{"formula": "Pt₂Si", "sg": "P6₃/mmc, No. 194", "case": "at 12 GPa", "xc": "DFT (PBEsol)", "remark": "doubtful", "unit cell dimension c [angstrom]": 5.709, "largest Pt–ligand distance in the first coordination shell [angstrom]": 2.855}
{"formula": "CdI2", "case": "sheet, +1% biaxial strain in its plane", "xc": "DFT (PBE)", "IP [eV]": 6.5}
{"formula": "Na₂Mg₂SiSe", "sg": "Pmm2, No. 25", "xc": "DFT (PBEsol)", "mean atomic volume [Å3/atom]": 27}
{"formula": "Ga2SeS", "case": "sheet", "xc": "rSCAN", "remark": "doubtful", "electron affinity [eV]": 3.8}
{"formula": "GaPO₄", "sg": "I-4, No. 82", "xc": "DFT (PBEsol)", "electron band mass [m₀]": 0.56}
{"formula": "cubic perovskite LaAlO₃", "xc": "DFT (PBEsol)", "formation energy per atom [eV atom⁻¹]": -3.4, "experiment": "LaAlO3 (R-3c): formation enthalpy = -3.7185 eV/atom (298 K)"}
{"formula": "B2 LaMg", "sg": "Pm-3m", "case": "+1% biaxial strain in the (110) plane", "xc": "PET-OMAD-S (machine-learned potential)", "mean atomic volume [Å3/atom]": 30, "experiment": "unstrained LaMg (Pm-3m): volume = 31.29 Å³/atom (diffraction)"}
{"formula": "Sn₃SiS₄Se₄", "sg": "P-3m1, No. 164", "xc": "GLLB-SC", "harmonic mean of the directional hole effective masses [m₀]": 0.549}
{"formula": "SnPb3O4", "sg": "I4mm", "case": "+1.2% biaxial strain in the (001) plane", "xc": "DFT-LDA", "calculated lowest direct bandgap [eV]": 1.688}
{"formula": "CrMoC₂", "sg": "Pmm2, No. 25", "xc": "SevenNet-l3i5 (machine-learned potential)", "remark": "without LO-TO splitting", "highest optical phonon frequency at Γ [1/cm]": 627}
{"formula": "TiTaNbC3", "sg": "I4mm", "case": "-0.8% biaxial strain in the (001) plane", "xc": "DFT-LDA", "mean atomic volume [Å3/atom]": 10}
{"formula": "α-BeO", "case": "(0001) in-plane biaxial strain of -0.5%", "xc": "DFT (PBEsol)", "mean atomic volume [Å3/atom]": 7, "experiment": "unstrained BeO (P63mc): volume = 6.90 Å³/atom (diffraction)"}
{"formula": "Cd₃S₂Se", "sg": "P3m1, No. 156", "xc": "r2SCAN meta-GGA", "lowest optical-branch frequency at the BZ center (negative for an imaginary mode) [1/cm]": 32.95}
{"formula": "TiSi2N4", "sg": "R3m", "xc": "DFT (PBEsol)", "electron band mass [m₀]": 0.77}
{"formula": "SnSi11", "sg": "C2", "xc": "GFN1-xTB (tight binding)", "transverse acoustic velocity vT in polycrystalline form [km/s]": 4.070, "Debye temperature from elastic constants [K]": 477.6}
{"formula": "Hg₂SeTe", "sg": "Pmmm, No. 47", "xc": "PET-OMat-S (machine-learned potential)", "mean atomic volume [Å3/atom]": 27}
{"formula": "Zr₃Ti₂N₅", "sg": "C2/m, No. 12", "xc": "DFT (PBEsol)", "formation energy per atom [eV atom⁻¹]": -1.9}
{"formula": "CuInGeS₄", "sg": "I-4, No. 82", "case": "(001) in-plane biaxial strain of -2.4%", "xc": "DFT (PBE)", "(001) out-of-plane strain [%]": 2.704}
{"formula": "Li₈SnO₆", "sg": "P6₃cm, No. 185", "xc": "DFT-LDA", "electron band mass [m₀]": 0.61}
{"formula": "PbSiC₂", "sg": "P3m1, No. 156", "case": "-3% equibiaxial strain in (0001), other strain components zero", "xc": "DFT (PBE)", "average nearest-neighbor distance [angstrom]": 1.956, "shortest Pb–neighbor distance in the first coordination shell [angstrom]": 2.163, "largest Pb–ligand distance in the first coordination shell [angstrom]": 2.297}
{"formula": "theta-Ni₂Si", "case": "at 10 GPa", "xc": "DFT (PBEsol)", "unit-cell parameter a [angstrom]": 3.823, "unit cell dimension c [angstrom]": 4.833, "density [g/cm^3]": 7.897, "average nearest-neighbor distance [angstrom]": 2.277, "shortest Si–neighbor distance in the first coordination shell [angstrom]": 2.207, "largest Si–ligand distance in the first coordination shell [angstrom]": 2.516, "experiment": "Ni2Si (θ, hexagonal, P63/mmc) at ambient pressure: density = 7.88 g/cm³ (X-ray); Ni2Si (P63/mmc) at ambient pressure: a = 3.836, c = 4.948 Å (diffraction)"}
{"formula": "Mg₃HgO₄", "sg": "Cm, No. 8", "xc": "HSE06@PBE", "calculated band gap [eV]": 1.9}
{"formula": "BaPbHf₂O₆", "sg": "P4/mmm, No. 123", "case": "(001) in-plane biaxial strain of -2.4%", "xc": "vdW-DF", "electron band mass [m₀]": 0.64}
{"formula": "CsSnI3", "sg": "P4/mbm", "xc": "DFT (PBE)", "harmonic mean of the directional hole effective masses [m₀]": 0.094}